DFT-r2SCAN predicts that scandium silicide (Sc2Si3) (space group Fdd2) has a volume of 16.5 Å³ per atom. r2SCAN+rVV10 predicts that bismuth indium telluride (BiInTe) (space group P-3m1) has a volume of 36.5 Å³ per atom. r2SCAN+rVV10 predicts that bismuth scandium telluride (BiSc3Te2) (space group Immm) has a volume of 25.7 Å³ per atom. r2SCAN+rVV10 gives TcAl3 (space group Immm) a volume of 14.4 Å³ per atom. Experimentally, Zn3Ta2O8 (C2/c) has a volume of 12.26 Å³/atom (diffraction). DFT-HSE06 gives Zn3Ta2O8 (space group C2/c) a volume of 12.4 Å³ per atom. DFT-r2SCAN gives holmium platinum boride (HoPt4B) (space group P6/mmm) a volume of 16.0 Å³ per atom. r2SCAN+rVV10 gives magnesium mercury zinc selenide (MgHg2ZnSe4) (space group I-4) a volume of 26.4 Å³ per atom. DFT-r2SCAN predicts that palladium phosphide (Pd5P) (space group C2/m) has a volume of 14.9 Å³ per atom. DFT-r2SCAN predicts that LaYMg4 intermetallic (space group F-43m) has a volume of 27.0 Å³ per atom. r2SCANh gives potassium sodium gallium oxide (KNa2GaO3) (space group Pnma) a volume of 14.3 Å³ per atom. r2SCAN+U gives Na2Ni3(PO4)2(OH)2 (space group C2/m) a volume of 10.2 Å³ per atom. DFT-r2SCAN gives MgPd6Cu2 intermetallic (space group P42/mnm) a volume of 14.3 Å³ per atom. DFT-r2SCAN gives Zr4Pt2N (space group Fd-3m) a volume of 17.5 Å³ per atom. Experiment gives SrZn2Sb2 (P-3m1) a volume of 27.06 Å³/atom (diffraction). vdW-DF-cx gives strontium zinc antimonide (SrZn2Sb2) (space group P-3m1) a volume of 26.6 Å³ per atom. DFT-PBEsol predicts that Ba4 I3 S1 (space group P2/c) has a volume of 37.8 Å³ per atom. r2SCAN+rVV10 gives mercury cadmium telluride (HgCdTe2) (space group R3m) a volume of 34.7 Å³ per atom. DFT-r2SCAN predicts that Zr2NiGa3 intermetallic (space group Cm) has a volume of 16.6 Å³ per atom. DFT-r2SCAN predicts that SrGa2Sb2O7 (space group R32) has a volume of 16.9 Å³ per atom. r2SCANh gives scandium gallium oxide (ScGaO3) (space group C2/m) a volume of 11.7 Å³ per atom. When CuNbO3 (C2/m) is measured, the volume is 13.54 Å³/atom (diffraction). DFT-r2SCAN predicts that copper niobium oxide (CuNbO3) (space group R-3) has a volume of 11.4 Å³ per atom. r2SCAN+rVV10 gives scandium indium telluride (ScInTe3) (space group R3c) a volume of 31.3 Å³ per atom. DFT-PBEsol predicts that ZrTaC2 (space group R-3m) has a volume of 11.7 Å³ per atom. PBE0 predicts that calcium yttrium oxide (CaY2O4) (space group Fd-3m) has a volume of 15.7 Å³ per atom. In experiments on NbAs (I41md), the volume is 17.39 Å³/atom (diffraction). DFT-r2SCAN gives niobium arsenide (NbAs) (space group Pnma) a volume of 18.1 Å³ per atom. DFT-r2SCAN gives Zr3FeCo8 intermetallic (space group P-4m2) a volume of 13.4 Å³ per atom. DFT-r2SCAN predicts that HfPdAu2 intermetallic (space group Pmmn) has a volume of 17.2 Å³ per atom. r2SCAN+rVV10 gives Al1 Cu1 S1 Se1 (space group Cc) a volume of 19.7 Å³ per atom. In the lab, Cl1 Fe1 O1 (Pmmn) shows a volume of 16.47 Å³/atom (diffraction). r2SCAN+U+rVV10 predicts that Cl1 Fe1 O1 (space group Pmmn) has a volume of 16.4 Å³ per atom. DFT-r2SCAN predicts that MoZn6 (space group C2/m) has a volume of 14.3 Å³ per atom. r2SCAN+rVV10 gives orthorhombic perovskite CaZrS3 a volume of 22.0 Å³ per atom. In experiments on GaO(OH) (Pnma), the volume is 8.21 Å³/atom (303 K, diffraction). DFT-r2SCAN predicts that β-GaO(OH) has a volume of 7.9 Å³ per atom. DFT-r2SCAN predicts that La5S7 (space group C2/m) has a volume of 27.1 Å³ per atom.